First-principles data

MnFe3N (P4/mmm), shear strain of +6.75% between the [001] and [110] directions by GGA-PBEsol => calculated band gap 0.00 eV
SiGe (P-6m2) by HSE06@PBE => calculated band gap 0.86 eV; vs lab value: Si0.5Ge0.5 (alloy, amorphous): optical gap 1.43 eV (film, hydrogenated a-Si,Ge:H, about 50 at.% Ge, magnetron sputtered, Tauc plot)
Mg7V (Fm-3m) by GGA-PBE (remark: not the ground state) => calculated band gap 0.00 eV
Ba2TiZrO6 (P4mm) by PBE0 => calculated band gap 4.70 eV; vs lab value: Ba2TiZrO6 (alloy, Pm-3m): band gap 3.3 eV (diffuse reflectance)
CsLiZnF4 (P4/mmm), at a pressure of 2 GPa by PBE+D3 => calculated band gap 4.16 eV
In2Sb2S3Te2Se, nanosheet by AM05 => calculated band gap 0.93 eV
wurtzite beryllium oxide (P63mc) by GGA-PBEsol => calculated band gap 7.28 eV; vs lab value: band gap 10.6 eV (wurtzite)
Mg2Cd3Zn3O8 (P3m1), under biaxial strain of -1.2% in the (11-20) plane by GGA-PBEsol => calculated band gap 0.26 eV
silver aluminate (AgAlO2) (R3m), at a pressure of 4.5 GPa by GW (G₀W₀@PBE) => calculated band gap 2.25 eV; vs lab value: AgAlO2 (β, cristobalite type) at ambient pressure: band gap 2.83 eV
B1 indium antimonide, under biaxial strain of +1% in the (001) plane by GGA-PBEsol => calculated band gap 0.00 eV; vs lab value: unstrained InSb (ZnS type, F-43m): band gap 0.17 eV (298 K)
alpha-manganese(II) sulfide, at a pressure of 3 GPa by revPBE (remark: not the ground state) => calculated band gap 0.00 eV
wurtzite indium phosphide, shear strain of +6.75% between the [11-20] and [1-100] directions by B3PW91 => calculated band gap 1.26 eV; vs lab value: InP (P63mc): band gap 1.42 eV (nanostructure, 300 K, photoluminescence)
pyrochlore Pb2Ta2O7 (Fd-3m) by PBE0@PBE => calculated band gap 3.70 eV
palladium diphosphide (PdP2) (C2/c) by HSE (remark: doubtful) => calculated band gap 1.10 eV; vs lab value: band gap 0.65 eV
beta-cristobalite silica (Fd-3m), under biaxial strain of +2% in the (110) plane by HSE => calculated band gap 6.89 eV; vs lab value: unstrained SiO2 (amorphous, fused silica): band gap 8.9 eV
Ge2CO2, nanosheet, under an in-plane biaxial strain of -1.5% by PBE+D3(BJ) => calculated band gap 1.82 eV
B6N5P (P-6m2), at a pressure of 4 GPa by GFN1-xTB (tight binding) (remark: doubtful: it relaxed to a cell whose proportions differ from the given one's by over 8%) => calculated band gap 0.09 eV
PbSnO2 (P4mm) by GW (G₀W₀@PBE) => calculated band gap 1.10 eV
B1 magnesium oxide by HSE => calculated band gap 6.48 eV; vs lab value: band gap 7.8 eV (direct)
SbNbO4 (Cmmm) by GW (G₀W₀@PBEsol) => calculated band gap 0.86 eV; vs lab value: SbNbO4 (Pna21): band gap 3.1 eV (powder, diffuse reflectance)
W3Cr3Ga2 (Pmm2), at the lattice parameters of V3Cr3Ga2 by optB88-vdW => calculated band gap 0.00 eV
LiAgTaNbO6 (R3) by HSE06@PBE => calculated band gap 4.09 eV
zirconium dioxide (ZrO2) (Pnma) by GGA-PBE => calculated band gap 4.24 eV; vs lab value: ZrO2 (P21/c): band gap 5.5 eV
MoReP2Cl2 (Cm), under biaxial strain of -1.5% in the (100) plane by PBE+D3(BJ) => calculated band gap 0.00 eV
TiNb2N3 (C2/m), C2/m order by r²SCAN => calculated band gap 0.00 eV
yttrium niobate (YNbO4) (Cmmm) by HSE06@PBE => calculated band gap 4.29 eV; vs lab value: YNbO4 (monoclinic fergusonite, C2/c): band gap 4.55 eV (powder, UV-vis diffuse reflectance)
Ba2PbSn3O9 (P4/mmm), at a pressure of 5 GPa by SCAN => calculated band gap 2.00 eV
V2NbN3 (P-6), +2.25% biaxial strain in (0001), no Poisson relaxation by rSCAN => calculated band gap 0.00 eV
HfSn3O8 (Pm), at the lattice parameters of HfTi3O8 by PW91 => calculated band gap 2.23 eV
EuAgBi (P63/mmc), under biaxial strain of +1% in the (0001) plane by GGA-PBEsol => calculated band gap 0.00 eV
K2SnGeCl6 (Pm), under biaxial strain of -0.75% in the (100) plane by PBEsol+D3(BJ) => calculated band gap 3.02 eV
InAlSb2 (R3m) by PBE+D3 => calculated band gap 0.17 eV